compound	space group	case	experimental value	theory	remark	result
Hf3N2	No. 160	+0.75% biaxial strain in the (0001) plane	-	DFT (PBE)	-	N(E) within ~0.2 eV of EF 0.615 states/eV per atom; strain energy per atom 1.802 meV/atom; average in-plane stress (σxx + σyy)/2 (tensile > 0) 2.688 GPa
CuNaSe	No. 129	-	-	CHGNet 0.3.0 (machine-learned potential)	without LO-TO splitting	top zone-centre optical mode 144 cm^-1
VFeO4-II	-	-	volume = 11.86 Å³/atom (diffraction)	r2SCAN meta-GGA	not the ground state	V/N 11.9 Å3/atom
wurtzite BP	-	-	BP (F-43m): band gap = 2.0 eV (298 K)	DFT (PBE)	-	calculated electronic band gap 1.00 eV